DFT results

* Li6OTe2 (No. 225): LAK (remark: doubtful: the cell isn't fully relaxed) atomic volume 18 Å³/atom
* Mg3Se2Te (No. 44): WC computed bandgap 1.9 eV
* tetragonal lead titanate (No. 99), sheared by +2.25% between the [001] and [100] axes: DFT-r2SCAN mean nearest-neighbour distance 1.975 Å, shortest Pb–neighbor distance in the first coordination shell 2.463 Å, longest Pb–X distance (X = first-shell neighbor) 2.857 Å
* CaAgLaGa (No. 216): PBEsol+D3 DOS within ~0.2 eV of EF 0.667 states/eV per atom, mean carrier speed at the Fermi energy 4.299 10⁵ m/s
* NaAgHgGeSSe3 (No. 1), biaxially strained by -1% in the (010) plane: DFT-HSE06 longest S–X distance (X = first-shell neighbor) 2.670 Å, εzz (z normal to the (010) plane) 1.246 %
* Rb2PbAs2 (Ibam): DFT-PBEsol atomic volume 37 Å³/atom
* Ra3CaO4 (Cmmm): r2SCAN+D4 (remark: without LO-TO splitting) ω_max(Γ) 431 cm⁻¹
* scandium tantalate (ScTaO4) (No. 15), same cell size and shape as LuTaO4: DFT-PBEsol computed bandgap 3.6 eV
* CsK2AsO4 (No. 121): HISS+SOC computed smallest valence-to-conduction band gap at the same k-point 6.211 eV
* LaCuSb (No. 109), same cell size and shape as LaPtSb: DFT-r2SCAN ρλ figure of merit for c-axis transport 45.32 10⁻¹⁶ Ω m²
* ScHfMo4 (No. 216), at a pressure of 2.5 GPa: DFT-r2SCAN (remark: without LO-TO splitting) ω_max(Γ) 329 cm⁻¹
* Sr2RuGa (No. 160), biaxially strained by -1.5% in the (0001) plane: DFT-r2SCAN length of lattice vector a 4.208 Å, lattice parameter c 25.25 Å, ρ_calc 4.451 g/cm³, mean nearest-neighbour distance 2.836 Å, shortest Ru–neighbor distance in the first coordination shell 2.430 Å, longest Ru–X distance (X = first-shell neighbor) 2.430 Å
* RbBaAs (No. 129): PET-OMat-S+D3(BJ) (machine-learned potential) formation energy -0.7 eV atom⁻¹
* V5Cr (P4/mmm), on the lattice of Ta5Cr: PET-OMat-S (machine-learned potential) (remark: without LO-TO splitting) ω_max(Γ) 174 cm⁻¹
* Zr2CB (Pmma): SevenNet-0 (machine-learned potential) (remark: without LO-TO splitting) ω_max(Γ) 636 cm⁻¹
* TiVAl2 (P4/mmm): DFT (LDA) DOS within ~0.2 eV of EF 0.725 states/eV per atom, mean carrier speed at the Fermi energy 3.286 10⁵ m/s
* stannite-type Cu2ZnSiTe4, +1.5% uniaxial strain parallel to [110]: PET-OMAD-S (machine-learned potential) atomic volume 26 Å³/atom
* ScZrTe (No. 129): r2SCAN+SOC formation energy -0.8 eV atom⁻¹
* Hf3ZrTi2Au3Cu3 (No. 35), +2.4% uniaxial strain parallel to [001]: DFT-PBEsol atomic volume 17 Å³/atom
* CuSn (P2/m): HISS DOS within ~0.4 eV of EF 0.296 states/eV per atom
* CsCaP (No. 129), at a pressure of 4 GPa: MS-PBEl atomic volume 32 Å³/atom
* FeB-type titanium monosilicide, biaxially strained by +1.6% in the (100) plane: vdW-DF2 (remark: without LO-TO splitting) ω_max(Γ) 399 cm⁻¹
* Cs2AlGaF8 (No. 139): DFT (LDA) (remark: doubtful: it includes the strain energy of another functional's geometry) formation energy -3.3 eV atom⁻¹
* MgZnO2 (P4/nmm), -2% biaxial strain in the (001) plane: DFT-r2SCAN εzz (z normal to the (001) plane) 1.945 %
* NiAgIn4 (No. 123): DFT (LDA) DOS within ~0.2 eV of EF 0.365 states/eV per atom
* HgCdSe2 (R3m): rev-vdW-DF2 lowest zone-center optical phonon frequency (negative if imaginary) 13.03 cm⁻¹
* Ta3Cr (P4/mmm): HISS DOS within ~0.2 eV of EF 0.731 states/eV per atom, mean carrier speed at the Fermi energy 4.997 10⁵ m/s
* mercury telluride (HgTe) (No. 216): r2SCAN+D4 atomic volume 35 Å³/atom [experimental value: volume 33.70 Å³/atom (diffraction)]
* Sc2AsPSe6Te2 (No. 1): PET-OMat-S (machine-learned potential) (remark: without LO-TO splitting) ω_max(Γ) 393 cm⁻¹
* TiNb2WN4 (No. 25): DFT-r2SCAN intrinsic resistivity at 300 K 30 uOhm cm
* Na2PdH6 (No. 225), +3% uniaxial deformation along [001], cell otherwise fixed: optB88-vdW strain energy 0.820 meV atom⁻¹, σ_uniaxial (tensile > 0) 1.249 GPa
* zinc oxide (ZnO) (No. 186): r2SCAN0 computed smallest valence-to-conduction band gap at the same k-point 3.475 eV [experimental value: ZnO (wurtzite, P63mc): band gap 3.2 eV]